Calculated properties

Task: estimate the PBEsol result for NiCu7 (space group Fm-3m).
Answer: Poisson's ratio ν_H in the Hill approximation 0.335, polycrystalline longitudinal sound velocity 5.308 km s⁻¹, transverse elastic wave velocity in the polycrystal 2.643 km s⁻¹ and Debye temperature derived from elastic moduli 395.1 K

Task: estimate the PET-OMAD-S (machine-learned potential) result for pyrite-type MgTe2.
Answer: Poisson's ratio ν_H in the Hill approximation 0.257, polycrystalline longitudinal sound velocity 3.670 km s⁻¹, transverse elastic wave velocity in the polycrystal 2.098 km s⁻¹ and Debye temperature derived from elastic moduli 227.1 K

Q: What does PBEsol give for orthorhombic Ag-Zr-Zn-Sn compound AgZrZnSn (space group Pmmm, No. 47)?
A: The Poisson's ratio ν_H in the Hill approximation is 0.284, the polycrystalline longitudinal sound velocity is 4.628 km s⁻¹, the transverse elastic wave velocity in the polycrystal is 2.543 km s⁻¹ and the Debye temperature derived from elastic moduli is 318.8 K.

Task: estimate the PBEsol result for cubic Mo-Rh-Ag compound Mo6RhAg (space group Pm-3, No. 200).
Answer: Poisson's ratio ν_H in the Hill approximation 0.391, polycrystalline longitudinal sound velocity 5.669 km s⁻¹, transverse elastic wave velocity in the polycrystal 2.401 km s⁻¹ and Debye temperature derived from elastic moduli 326.2 K

Task: estimate the PBEsol result for La2PdCu (space group Amm2).
Answer: Poisson's ratio ν_H in the Hill approximation 0.396, polycrystalline longitudinal sound velocity 3.213 km s⁻¹, transverse elastic wave velocity in the polycrystal 1.335 km s⁻¹ and Debye temperature derived from elastic moduli 155.2 K

Task: estimate the PBEsol result for Sr2CuZn (space group Amm2).
Answer: Poisson's ratio ν_H in the Hill approximation 0.291, polycrystalline longitudinal sound velocity 3.214 km s⁻¹, transverse elastic wave velocity in the polycrystal 1.744 km s⁻¹ and Debye temperature derived from elastic moduli 189.6 K

Task: estimate the PBEsol result for Zr2AuAg (space group Pmm2).
Answer: Poisson's ratio ν_H in the Hill approximation 0.377, polycrystalline longitudinal sound velocity 4.053 km s⁻¹, transverse elastic wave velocity in the polycrystal 1.799 km s⁻¹ and Debye temperature derived from elastic moduli 226.6 K

Task: estimate the PBEsol result for cubic potassium titanium niobium oxide K2TiNbO6 (space group Fm-3m, No. 225).
Answer: Poisson's ratio ν_H in the Hill approximation 0.249, polycrystalline longitudinal sound velocity 8.549 km s⁻¹, transverse elastic wave velocity in the polycrystal 4.945 km s⁻¹ and Debye temperature derived from elastic moduli 707.0 K

Task: estimate the LDA result for Ti3W5 (space group Im-3m).
Answer: Poisson's ratio ν_H in the Hill approximation 0.382, polycrystalline longitudinal sound velocity 4.759 km s⁻¹, transverse elastic wave velocity in the polycrystal 2.082 km s⁻¹ and Debye temperature derived from elastic moduli 283.2 K

Q: What does PBEsol give for trigonal ordered Ba0.5Ca0.5ZnGe (space group P-3m1, No. 164)?
A: The Poisson's ratio ν_H in the Hill approximation is 0.205, the polycrystalline longitudinal sound velocity is 4.264 km s⁻¹, the transverse elastic wave velocity in the polycrystal is 2.597 km s⁻¹ and the Debye temperature derived from elastic moduli is 298.2 K.

Task: estimate the r2SCAN result for cubic ruthenium telluride RuTe2 (space group Pa-3, No. 205) (at a pressure of 3 GPa).
Answer: Poisson's ratio ν_H in the Hill approximation 0.228, polycrystalline longitudinal sound velocity 5.309 km s⁻¹, transverse elastic wave velocity in the polycrystal 3.151 km s⁻¹ and Debye temperature derived from elastic moduli 372.2 K

Q: What does LDA give for La3ScO (space group Pm-3m)?
A: The Poisson's ratio ν_H in the Hill approximation is 0.273, the polycrystalline longitudinal sound velocity is 4.250 km s⁻¹, the transverse elastic wave velocity in the polycrystal is 2.376 km s⁻¹ and the Debye temperature derived from elastic moduli is 270.3 K.

Q: What does PET-OMAD-S (machine-learned potential) give for MgAuSb (space group F-43m)?
A: The Poisson's ratio ν_H in the Hill approximation is 0.354, the polycrystalline longitudinal sound velocity is 3.446 km s⁻¹, the transverse elastic wave velocity in the polycrystal is 1.637 km s⁻¹ and the Debye temperature derived from elastic moduli is 194.5 K.

Task: estimate the PBEsol result for orthorhombic Au-Cu-Al compound AuCu2Al (space group Pmmm, No. 47).
Answer: Poisson's ratio ν_H in the Hill approximation 0.411, polycrystalline longitudinal sound velocity 4.191 km s⁻¹, transverse elastic wave velocity in the polycrystal 1.628 km s⁻¹ and Debye temperature derived from elastic moduli 230.5 K

Q: What does PBEsol give for cubic BTaO4 (space group F-43m, No. 216)?
A: The Poisson's ratio ν_H in the Hill approximation is 0.378, the polycrystalline longitudinal sound velocity is 6.949 km s⁻¹, the transverse elastic wave velocity in the polycrystal is 3.081 km s⁻¹ and the Debye temperature derived from elastic moduli is 392.3 K.

Task: estimate the LDA result for Ba2ZrNbO6 (space group Fm-3m).
Answer: Poisson's ratio ν_H in the Hill approximation 0.279, polycrystalline longitudinal sound velocity 6.898 km s⁻¹, transverse elastic wave velocity in the polycrystal 3.818 km s⁻¹ and Debye temperature derived from elastic moduli 526.8 K

Q: What does PBEsol give for cubic copper hafnium nitride CuHf3N4 (space group Pm-3m, No. 221)?
A: The Poisson's ratio ν_H in the Hill approximation is 0.264, the polycrystalline longitudinal sound velocity is 6.233 km s⁻¹, the transverse elastic wave velocity in the polycrystal is 3.530 km s⁻¹ and the Debye temperature derived from elastic moduli is 526.1 K.

Q: What does PBEsol give for orthorhombic ordered Ca0.5Ba0.5TiO3 (space group Amm2, No. 38) (remark: doubtful: two programs disagree under PBEsol)?
A: The Poisson's ratio ν_H in the Hill approximation is 0.259 and the polycrystalline longitudinal sound velocity is 6.040 km s⁻¹.

Q: What does PBEsol give for monoclinic SnSbAs2 (space group Cm, No. 8)?
A: The Poisson's ratio ν_H in the Hill approximation is 0.311, the polycrystalline longitudinal sound velocity is 3.667 km s⁻¹, the transverse elastic wave velocity in the polycrystal is 1.921 km s⁻¹ and the Debye temperature derived from elastic moduli is 221.2 K.

When GaN (P63mc) is measured, the Poisson's ratio is 0.18 (single crystal, 298 K), the transverse speed of sound is 4.44 km/s (from the single-crystal elastic constants) and the Debye temperature is 600 K (298 K). When GaN (wurtzite, P63mc) is measured, the longitudinal speed of sound is 8 km/s.
Task: estimate the PBEsol result for rock-salt GaN (space group Fm-3m, No. 225).
Answer: Poisson's ratio ν_H in the Hill approximation 0.229, polycrystalline longitudinal sound velocity 7.686 km s⁻¹, transverse elastic wave velocity in the polycrystal 4.559 km s⁻¹ and Debye temperature derived from elastic moduli 712.0 K

Q: What does PBEsol give for cubic Sc-Ta-Al compound ScTaAl4 (space group F-43m, No. 216)?
A: The Poisson's ratio ν_H in the Hill approximation is 0.186, the polycrystalline longitudinal sound velocity is 6.723 km s⁻¹, the transverse elastic wave velocity in the polycrystal is 4.175 km s⁻¹ and the Debye temperature derived from elastic moduli is 539.4 K.

Task: estimate the HSE06 result for cubic hafnium niobium carbide Hf3NbC4 (space group Pm-3m, No. 221).
Answer: Poisson's ratio ν_H in the Hill approximation 0.194, polycrystalline longitudinal sound velocity 6.833 km s⁻¹, transverse elastic wave velocity in the polycrystal 4.212 km s⁻¹ and Debye temperature derived from elastic moduli 603.0 K

Q: What does PBEsol give for cubic Na-Li-Ag-Bi compound NaLiAgBi (space group F-43m, No. 216)?
A: The Poisson's ratio ν_H in the Hill approximation is 0.285, the polycrystalline longitudinal sound velocity is 3.161 km s⁻¹, the transverse elastic wave velocity in the polycrystal is 1.733 km s⁻¹ and the Debye temperature derived from elastic moduli is 208.8 K.

As measured, NiSi (Pnma) has a Debye temperature of 497 K (single crystal, calorimetric, T^3 term of the low-temperature specific heat).
Q: What does r2SCAN give for B20 NiSi?
A: The Poisson's ratio ν_H in the Hill approximation is 0.384, the polycrystalline longitudinal sound velocity is 6.462 km s⁻¹, the transverse elastic wave velocity in the polycrystal is 2.803 km s⁻¹ and the Debye temperature derived from elastic moduli is 422.2 K.

Q: What does vdW-DF give for cubic rubidium mercury selenide Rb2HgSe (space group Fm-3m, No. 225)?
A: The Poisson's ratio ν_H in the Hill approximation is 0.315, the polycrystalline longitudinal sound velocity is 2.522 km s⁻¹, the transverse elastic wave velocity in the polycrystal is 1.310 km s⁻¹ and the Debye temperature derived from elastic moduli is 131.6 K.

Q: What does PBEsol give for cubic double perovskite Ba2ZnWO6?
A: The Poisson's ratio ν_H in the Hill approximation is 0.309, the polycrystalline longitudinal sound velocity is 5.401 km s⁻¹, the transverse elastic wave velocity in the polycrystal is 2.839 km s⁻¹ and the Debye temperature derived from elastic moduli is 399.6 K.

Task: estimate the PBEsol result for rhombohedral strontium thorium chloride SrThCl6 (space group R-3, No. 148) (remark: doubtful: two programs disagree under PBEsol).
Answer: Poisson's ratio ν_H in the Hill approximation 0.223

Task: estimate the PBEsol result for cubic lithium copper phosphide Li2CuP (space group F-43m, No. 216).
Answer: Poisson's ratio ν_H in the Hill approximation 0.219, polycrystalline longitudinal sound velocity 6.251 km s⁻¹, transverse elastic wave velocity in the polycrystal 3.750 km s⁻¹ and Debye temperature derived from elastic moduli 545.1 K

Q: What does r2SCAN give for cubic AuSbSn (space group F-43m, No. 216)?
A: The Poisson's ratio ν_H in the Hill approximation is 0.453, the polycrystalline longitudinal sound velocity is 3.007 km s⁻¹, the transverse elastic wave velocity in the polycrystal is 0.879 km s⁻¹ and the Debye temperature derived from elastic moduli is 100.6 K.

Q: What does HSE06 give for HfTaAl4 (space group F-43m)?
A: The Poisson's ratio ν_H in the Hill approximation is 0.219, the polycrystalline longitudinal sound velocity is 5.838 km s⁻¹, the transverse elastic wave velocity in the polycrystal is 3.500 km s⁻¹ and the Debye temperature derived from elastic moduli is 454.3 K.

Task: estimate the PBEsol result for orthorhombic Sr-Ca-Au-Ag compound SrCaAuAg (space group Amm2, No. 38).
Answer: Poisson's ratio ν_H in the Hill approximation 0.309, polycrystalline longitudinal sound velocity 3.137 km s⁻¹, transverse elastic wave velocity in the polycrystal 1.650 km s⁻¹ and Debye temperature derived from elastic moduli 182.6 K

Task: estimate the PBEsol result for VMoSi2 (space group Pmm2).
Answer: Poisson's ratio ν_H in the Hill approximation 0.368, polycrystalline longitudinal sound velocity 6.607 km s⁻¹, transverse elastic wave velocity in the polycrystal 3.015 km s⁻¹ and Debye temperature derived from elastic moduli 423.5 K